Calculated properties

formula & space group & system & theory & remark & result & observed \\
\hline
Mg4NiRhRu2Sb4 & I222 & - & HSE & - & theoretical band gap 0.00 eV & - \\
MnPt$_{9}$Au$_{2}$ & P4/mmm, tetragonal & biaxially strained by +0.75% in the (100) plane & MACE-MPA-0 (machine-learned potential) & - & energy relative to the unstrained cell 0.955 meV/atom; mean in-plane stress, positive in tension 1.262 GPa & - \\
CuCo$_{5}$ & Cmmm, orthorhombic & - & HSE03 & - & theoretical band gap 0.00 eV & - \\
Pb3GeS2SeTe & I4mm & - & GGA-PBEsol & - & volume 27.4 Å³/atom & - \\
NbCo$_{3}$ & I4/mmm, tetragonal & under 4.5 GPa & GGA-PBEsol & - & density of states within about 0.2 eV of the Fermi level 1.124 states/eV per atom; mean Fermi velocity 2.412 10⁵ m/s; spin polarisation near the Fermi level -20.02 %; largest spin moment on one atom 0.819 μB; magnetocrystalline anisotropy (positive for an easy axis) 0.035 meV/atom; magnetocrystalline anisotropy per volume (positive for an easy axis) 0.490 MJ/m³ & - \\
CuY2PSe2 & I-4m2 & - & r²SCAN & - & hole mass (harmonic mean over directions) 1.125 m_e & - \\
C$_{14}$H$_{8}$N$_{2}$ & P2$_{1}$, monoclinic & under 3 GPa & DD-r2SCANH & doubtful: this method may have relaxed the cell to another structure than the given one & theoretical smallest direct gap 4.109 eV & - \\
C5H12N2S & P21/c & at 1 GPa & r2SCAN+D3(BJ) & doubtful & mean electron mass 3.32 m_e & - \\
Sc$_{4}$InY$_{2}$N$_{7}$ & R$\bar{3}$m, rhombohedral & under 4.5 GPa & HSE & - & theoretical smallest direct gap 1.979 eV & - \\
Cd$_{4}$HgS$_{5}$ & R$\bar{3}$m, rhombohedral & - & HSE & - & theoretical smallest direct gap 0.812 eV & - \\
K$_{2}$LiScBr$_{6}$ & I4/m, tetragonal & - & HSE & - & lattice constant a 7.400 Å; lattice constant c 11.02 Å; density 3.355 g/cm³; mean distance to the nearest neighbour 2.811 Å; shortest distance from Br to its first shell of neighbours 2.649 Å; longest distance from Br to its first shell of neighbours 2.853 Å & - \\
CaHOBr & P6$_{3}$mc, hexagonal & - & MGGAC & - & theoretical band gap 5.95 eV & - \\
SnSb3 & R-3m & -1% uniaxial strain along [11-20] & r²SCAN & - & lattice constant a 8.611 Å; lattice constant c 11.51 Å; density 6.564 g/cm³; mean distance to the nearest neighbour 2.895 Å; shortest distance from Sn to its first shell of neighbours 2.971 Å; longest distance from Sn to its first shell of neighbours 3.325 Å & - \\
Eu$_{3}$HgSTe$_{3}$ & R3m, rhombohedral & - & GGA-PBEsol & - & density of states within about 0.2 eV of the Fermi level 1.846 states/eV per atom; spin polarisation near the Fermi level 92.22 %; largest spin moment on one atom 6.797 μB & - \\
orthorhombic CaTiO3 & Pnma & - & GGA-PBEsol & - & theoretical band gap 2.40 eV & band gap = 3.5 eV (orthorhombic perovskite) \\
NiAs-type ScTe & P63/mmc & -2.4% uniaxial strain along [11-20] & GGA-PBEsol & - & volume 24.4 Å³/atom & - \\
HfNi$_{4}$S$_{4}$ & I$\bar{4}$2m, tetragonal & - & HSE & - & density of states within about 0.2 eV of the Fermi level 0.575 states/eV per atom & - \\
Sc$_{3}$CrN & Pm$\bar{3}$m, cubic & - & r2SCAN+SOC & not the ground state & density of states within about 0.2 eV of the Fermi level 0.522 states/eV per atom; largest spin moment on one atom 4.073 μB; largest orbital moment on one atom, in size 0.016 μB & - \\
BaVMnP$_{2}$ & F222, orthorhombic & - & MACE-MPA-0 (machine-learned potential) & not the ground state & transverse speed of sound in a polycrystal 2.704 km/s; elastic Debye temperature 330.0 K & - \\
Sn2BiNbO6 & R3 & - & r2SCAN+rVV10 & - & mean electron mass 1.06 m_e & - \\
SrMgSn$_{2}$O$_{6}$ & R3, rhombohedral & in the unit cell of MgCdSn$_{2}$O$_{6}$ & DD-RSH-CAM & - & theoretical band gap 5.79 eV & - \\
HfZr3Se12 & Cm & -3% uniaxial strain along [010] & HSE06+D3 & - & volume 23.7 Å³/atom & - \\
Cu3ClI2 & Imm2 & - & LDA & - & mean electron mass 0.16 m_e & - \\
Cu$_{3}$SbTe$_{4}$ & I$\bar{4}$2m, tetragonal & - & HSE & - & theoretical band gap 0.00 eV & - \\